Calculated properties

compound	space group	system	measured	method	remark	top optical phonon [cm⁻¹]
orthorhombic In4P3Sb	Amm2, no. 38	-	-	PET-MAD-S 1.6+D3(BJ) (machine-learned potential)	without LO-TO splitting	313
orthorhombic sodium chromate	Cmcm, no. 63	-	-	DFT (LDA)	doubtful; without LO-TO splitting	1003
cubic scandium nitride	Fm-3m, no. 225	at a pressure of 9 GPa	ScN (Fm-3m): highest zone-centre phonon 340.7 cm⁻¹ (film, spectroscopic ellipsometry)	DFT-PBEsol	without LO-TO splitting	340
wurtzite AlAs	P63mc	-	AlAs (zinc blende, F-43m): highest zone-centre phonon 363 cm⁻¹ (Raman)	GFN1-xTB (tight binding)	without LO-TO splitting	343
tetragonal Zr2SnTiO8	I-42m, no. 121	-	-	MACE-MPA-0 (machine-learned potential)	without LO-TO splitting	706
rhombohedral Zr2Hf3N5	R-3m, no. 166	-	-	PET-OMat-S (machine-learned potential)	without LO-TO splitting	502
orthorhombic nickel monosilicide	Pmmn, no. 59	+2.4% [010] uniaxial strain	NiSi (Pnma): highest zone-centre phonon 398 cm⁻¹ (film, Raman scattering at room temperature)	DFT-r2SCAN	without LO-TO splitting	418
orthorhombic hafnium oxide	Pca2_1, no. 29	+0.8% [100] uniaxial strain	unstrained HfO2 (monoclinic, P21/c): highest zone-centre phonon 774 cm⁻¹ (highest Raman-active mode, Raman spectroscopy)	DFT-PBEsol	without LO-TO splitting	724